DFT (LDA) predicts that monoclinic Al₂Cu (001) (space group P2/m) (film 13.1 angstroms in thickness) has a work function of 4.40 eV.
PBE+D3(BJ) predicts that a sheet of monoclinic SbVSe₄ (space group P2/m) (1-layer-thick film) has a work function of 5.31 eV.
DFT-PBEsol predicts that tetragonal ScNbGa₂ (110) (space group P4/mmm) (film 4.1 angstroms in thickness) has a work function of 3.70 eV.
DFT-PBEsol predicts that a (010) film of Ba2GeSi (about 8 Å thick (on the ordered crystal's own axes)) has a work function of 3.11 eV.
DFT-PBEsol gives hexagonal MoN (101̄0) (space group P6₃/mmc) (film 4.9 angstroms in thickness) a work function of 4.56 eV. When MoN (phase not stated) is measured, the work function is 5.33 eV (capacitor top electrode material).
DFT (LDA) gives orthorhombic CaBi₂ (001) (space group Cmcm) (film 11.3 angstroms in thickness) a work function of 4.13 eV.
DFT-PBE gives the (010) surface of WMo (space group Cmmm) (9.0 Å film) a work function of 4.72 eV.
DFT (LDA) predicts that hexagonal AlCu (112̄0) (space group P6̄m2) (film 5.6 angstroms in thickness) has a work function of 4.10 eV.
DFT-PBE predicts that rhombohedral VTaC₂ (112̄0) (space group R3̄m) (film 6.2 angstroms in thickness) has a work function of 4.23 eV.
DFT-PBEsol predicts that trigonal SnPb₂Si₃Ge₆ (101̄0) (space group P31m) (film 12.4 angstroms in thickness) has a work function of 3.99 eV.
DFT-PBE predicts that beta-MnB (001) (film 8.2 angstroms in thickness) has a work function of 4.78 eV.
DFT-r2SCAN predicts that orthorhombic Fe₂CoPt (001) (space group Cmcm) (film 4.1 angstroms in thickness) has a work function of 4.81 eV.
rev-vdW-DF2 predicts that a sheet of tetragonal FeTe (2-layer stack) has a work function of 4.54 eV. Measurements on FeTe (P4/nmm) find a work function of 4.43 eV (film, 10 layers, (001) face, UPS).
DFT-HSE06 predicts that Ga substituting for Ge (site 1 of 2) in a sheet of GeAsSe (25% Ga) (remark: doubtful: a missing or small moment may come from starting with too little spin, or none) has a work function of 5.95 eV.
RPBE predicts that PtSn4-type IrSn₄ (110) (film 5.6 angstroms in thickness) has a work function of 4.12 eV.
DFT (LDA) predicts that tetragonal RuRhAl₂ (110) (space group P4/mmm) (film 10.5 angstroms in thickness) has a work function of 5.01 eV.
DFT-PBE gives Cu3Au-type MnNi₃ (111) (film 8.2 angstroms in thickness) a work function of 4.75 eV.
DFT-r2SCAN gives monoclinic PtPdGeSi (001) (space group P2₁/m) (film 6.1 angstroms in thickness) a work function of 4.56 eV.
WC predicts that hexagonal close-packed Lu (112̄0) (film 6.9 angstroms in thickness) has a work function of 2.37 eV. When Lu (P63/mmc) is measured, the work function is 3.3 eV (experimental value quoted from Michaelson's 1977 compilation).
DFT-PBEsol gives orthorhombic AuGa (001) (space group Pnma) (film 9.4 angstroms in thickness) a work function of 4.30 eV.
vdW-DF2 gives rhombohedral CuCrSe₂ (112̄0) (space group R3m) (film 7.4 angstroms in thickness) a work function of 5.11 eV.
r2SCAN+D3(BJ)-ATM+SOC predicts that monoclinic Pt₂GeSi (001) (space group P2₁) (film 10.9 angstroms in thickness) has a work function of 4.65 eV.
DFT-r2SCAN predicts that a neutral Te vacancy (next to 4 Bi, 1 In and 1 Sb) in a sheet of Bi2InSbTe6 (20-atom cell) (remark: doubtful) has a work function of 4.60 eV.
DFT (LDA) gives orthorhombic CrB (001) (space group Cmcm) (film 8.7 angstroms in thickness) (remark: doubtful) a work function of 4.95 eV. Experimentally, CrB (Cmcm) has a work function of 3.03 eV (298 K).
DFT-PBEsol gives trigonal AgInSn (112̄0) (space group P3m1) (film 5.0 angstroms in thickness) a work function of 4.19 eV.
r2SCAN+rVV10 gives AlB2-type MoB₂ (112̄0) (film 7.6 angstroms in thickness) a work function of 5.32 eV.
DFT-PBEsol predicts that cubic BaHg (110) (space group Pm3̄m) (film 8.7 angstroms in thickness) has a work function of 2.58 eV.
PBE+D3(BJ) predicts that a sheet of trigonal Ta₂ZnS₄ (space group P3̄m1) (2-layer stack) has a work function of 5.28 eV.
DFT-PBE predicts that a sheet of TaS2 (space group R-3m) (2 layers) has a work function of 5.16 eV. Experiment gives TaS2 (P63/mmc) a work function of 5.6 eV.
DFT-PBEsol predicts that the (10-10) surface of Si2CGe (space group P63mc) (8.8 Å film) has a work function of 5.05 eV.
DFT (LDA) predicts that a sheet of monoclinic TiSnSe₄ (space group P2/m) (1-layer-thick film) has a work function of 6.00 eV.
PBE+D3(BJ) predicts that a sheet of VOBr (space group Pmmn) (2 layers) has a work function of 4.92 eV.